When the (10-11) surface of Li2CaAg2P2 (space group R-3m) (3.6 Å film) is calculated with DFT (PBEsol), the work function is 3.21 eV. We ran DFT (PBEsol) on a neutral Cd-on-Te antisite (next to 3 Cd and 1 Zn) in ZnCdTe2 (space group R3m) (-3% equibiaxial strain in (0001) ∥ cubic {111}, supercell size: 28 atoms, pure elemental reservoirs) and found that its formation energy E_f is 1.97 eV. When a (10-11) slab of Sn6Co6Ti (space group P6/mmm) (4.0 Å thick) is calculated with r2SCAN meta-GGA (remark: doubtful), the work function is 4.53 eV. We ran vdW-DF-cx on Bi at the Si position in Pd13Si2 (space group P-1) (1 in every 4 substituted) and found that its electronic density of states near the Fermi level (within about 0.4 eV) is 0.901 states/eV per atom. We ran HSE06 hybrid DFT on Sr substituting for La (20-fold site) in LaCo4B (space group P6/mmm) (1 in 6) (remark: doubtful: the cells may be in different spin or electronic states, so their differences needn't come from the stated change) and found that its electronic density of states near the Fermi level (within about 0.4 eV) is 0.379 states/eV per atom, its spin polarisation in the vicinity of the Fermi level is -21.77 %, its total spin magnetic moment of the cell is 31.11 Bohr magnetons and its largest local magnetic moment (spin contribution) is 1.964 Bohr magnetons. When Sb at the As position (site 2 of 3) in Ni3TiCa2As4 (space group C222) (1 in every 12 substituted) is calculated with DFT (PBEsol), the energy of substitution is 0.83 eV. When Mg at the Cu position in B2 CuPd (1 in every 16 substituted) is calculated with DFT (PBEsol), the energy of substitution is -1.59 eV. We ran DFT (PBEsol) on Ru at the Rh position (next to 8 Rh and 4 V) in GaRh6V (space group P4/mmm) (1 in every 24 substituted) and found that its electronic density of states near the Fermi level (within about 0.4 eV) is 0.913 states/eV per atom. When Ga substituting for Ge in LuCo2Ge2 (space group I4/mmm) (1 in 10) is calculated with r2SCAN meta-GGA, the electronic density of states near the Fermi level (within about 0.4 eV) is 0.520 states/eV per atom. When a (110) slab of NbTi2CN2 (space group I4mm) (8.6 Å thick) is calculated with DFT (PBEsol), the surface energy σ is 1.63 J/m². When AuNi4S8 (space group F-43m) is calculated with r2SCAN meta-GGA, the electronic density of states near the Fermi level (within about 0.4 eV) is 0.517 states/eV per atom. We ran DFT-LDA on a neutral Sn vacancy in SnGe2C (space group P-6m2) (32-atom cell, from the pure elements) (remark: doubtful: it includes the strain energy of another functional's geometry) and found that its formation energy E_f is 3.77 eV. When Bi at the Sb position in AuSb (space group R-3m) (1 in every 14 substituted) is calculated with HSE06 hybrid DFT (remark: doubtful: it includes the strain energy of another functional's geometry), the energy of substitution is 0.05 eV. We ran rVV10 on a neutral S vacancy (2-fold site) in Sb2S2Se (space group C2/m) (pure-element reservoirs, 30-atom supercell) and found that its formation energy E_f is 1.53 eV. When a (11-20) slab of HgP2 (space group Cm) (10.0 Å thick) is calculated with DFT (PBEsol), the surface energy σ is 0.47 J/m². We ran HSE06 hybrid DFT on ThK4O4 (space group C2/m) and found that its calculated direct band gap is 2.681 eV. When AlFe14Si (space group P4/mmm) is calculated with DFT (PBEsol), the electronic density of states near the Fermi level (within about 0.4 eV) is 1.000 states/eV per atom, the spin polarisation in the vicinity of the Fermi level is 11.98 % and the largest local magnetic moment (spin contribution) is 2.340 Bohr magnetons. When a neutral Ru-on-P antisite (next to 8 Ru and 1 Ti) in Ru3TiP2 (space group Pmc2_1) (pure-element reservoirs, 24-atom supercell) is calculated with DFT-LDA (remark: doubtful: it includes the strain energy of another functional's geometry), the formation energy E_f is 3.35 eV. When a (101) slab of Ga4V2Hf (space group I4/mmm) (16.0 Å thick) is calculated with HSE06 hybrid DFT, the calculated energy gap is 0.00 eV. In experiments on bulk Ga4V2Hf (I4/mmm), the band gap is 0 eV (a metal, no gap). We ran HSE06 hybrid DFT on vanadium at the Ti position (next to 3 Al, 12 Mn and 1 Ti) in AlMn8Ti3 (space group P3m1) (1 in every 9 substituted) (remark: doubtful: the cells may differ in a second way, such as a distortion that only some of them made, so their differences needn't come from the stated change) and found that its electronic density of states near the Fermi level (within about 0.4 eV) is 0.606 states/eV per atom. When a (100) slab of MoNbO4 (space group I-4m2) (6.0 Å thick) is calculated with HSE12s+SOC, the work function is 3.86 eV. When a neutral Ti-on-Cu antisite (9-fold site) in Cu4TiMg (space group P4/mmm) (24 atoms/cell) is calculated with r2SCAN meta-GGA, the average nearest-neighbor outward relaxation at the defect site is 0.089 Å and the maximum atomic displacement in the host lattice is 0.111 Å. When TlLa2NaSe2S2 (space group P2/m) is calculated with DFT (PBEsol), the V/N is 28.4 Å³/atom. We ran HSE06 hybrid DFT on Lu at the Ti position in tetragonal TiSrO3 (space group I4/mcm) (1 in every 8 substituted) and found that its calculated widest band gap in the vicinity of the Fermi level is 3.124 eV, its calculated HOMO-LUMO energy gap ΔEHL is 0.000 eV and its largest local magnetic moment (spin contribution) is 0.092 Bohr magnetons. When TiSrO3 (perovskite, I4/mcm) is measured, the band gap is 3.25 eV (single crystal, 8 K, time-gated photoluminescence).